Simulation summary

We ran r2SCAN+D3(BJ) on Bi$_{7}$SbO$_{4}$S$_{8}$ in I4mm, no. 107 and found that its atomic volume is 21.4 Å^3/atom.
We ran hybrid DFT (HSE06) on the (100) surface of Al2BAs3 in Imm2 (11.2 Å film) and found that its calculated smallest valence-to-conduction band gap at the same k-point is 1.623 eV.
Measurements on GaFe3 (Fm-3m) find an ordered moment of 2.5 μB (for Fe). We ran DFT (r2SCAN) on D019 GaFe$_{3}$ and found that its near-Fermi-level density of states (DOS, window half-width ≈ 0.4 eV) is 0.562 states/eV per atom, its degree of spin polarisation around E$_{F}$ is -41.09 % and its largest local spin magnetic moment μ$_{spin}$ is 2.494 Bohr magnetons.
We ran hybrid DFT (HSE06) on CoZrSi$_{3}$(100) in Cmmm, no. 65 (7.6 Å thick layer) and found that its near-Fermi-level density of states (DOS, window half-width ≈ 0.2 eV) is 0.446 states/eV per atom.
We ran DFT (r2SCAN) on InAgPdHf(110) in F$\bar{4}$3m, no. 216 (4.7 Å thick layer) and found that its avg. NN distance r$_{NN}$ is 2.764 angstrom, its slab thickness d between the centres of the outermost atoms is 3.330 angstrom and its smallest interatomic separation is 2.624 angstrom.
When the (010) surface of MnNi5 in Cmmm (5.2 Å film) is calculated with DFT (LDA), the near-Fermi-level density of states (DOS, window half-width ≈ 0.2 eV) is 1.548 states/eV per atom, the degree of spin polarisation around E$_{F}$ is 0.24 % and the largest local spin magnetic moment μ$_{spin}$ is 2.403 Bohr magnetons.
When neutral Pd$_{\mathrm{Ga}}$ (site 1 of 3) in Ga$_{4}$PdPt$_{3}$Ba$_{2}$ in C222, no. 21 (supercell size: 30 atoms) is calculated with DFT (PBEsol), the near-Fermi-level density of states (DOS, window half-width ≈ 0.4 eV) is 0.508 states/eV per atom.
When Li2YO6I in R-3 is calculated with DFT (r2SCAN), the ΔE$_{f}$ is -1.94 eV atom⁻¹.
When Rb$_{2}$N$_{3}$I(100) in P4/mbm, no. 127 (9.3 Å thick layer) is calculated with HISS, the ionisation energy is 6.31 eV.
We ran DFT (LDA) on Ag$_{\mathrm{Ru}}$ in IrRuYB$_{2}$ in I$\bar{4}$m2, no. 119 (1 out of 5) (remark: doubtful: it includes the strain energy of another functional's geometry) and found that its substitution energy is 1.86 eV.
We ran DFT (r2SCAN) on neutral Va$_{\mathrm{H}}$ in MgBaAsH in P4/nmm, no. 129 (supercell size: 32 atoms) and found that its mean radial shift ⟨Δr⟩ of the defect's first neighbours (negative if inward) is 0.036 angstrom and its largest displacement of a host atom is 0.037 angstrom.
When neutral Va$_{\mathrm{Na}}$ in CeNaSe$_{2}$ in R$\bar{3}$m, no. 166 (28-atom cell, μ$_{i}$ = μ$_{i}$(pure element)) is calculated with DFT (PBEsol), the energy of formation is 1.47 eV.
When V substituting for Hf in Hf2MoO6 in C2/m (12.5% V) is calculated with DFT (r2SCAN), the total spin moment m$_{s}$ of the cell is 9 Bohr magnetons.
When Ca$_{\mathrm{Y}}$ (16-fold site) in Ga$_{8}$Ru$_{3}$Y$_{3}$ in C2/m, no. 12 (1 out of 6) is calculated with hybrid DFT (HSE06), the near-Fermi-level density of states (DOS, window half-width ≈ 0.4 eV) is 0.378 states/eV per atom.
We ran DFT (PBEsol) on a neutral Se vacancy in Pd7AgSe2 in I4/mmm (30-atom cell, from the pure elements) and found that its energy of formation is 1.71 eV.
We ran DFT (r2SCAN) on a (10$\bar{1}$0) thin film of Sn$_{2}$InPd$_{2}$Au (thickness ≈ 12 Å, indices referred to the ordered cell, Bi substituted for the outermost Sn) and found that its work function Φ is 4.14 eV.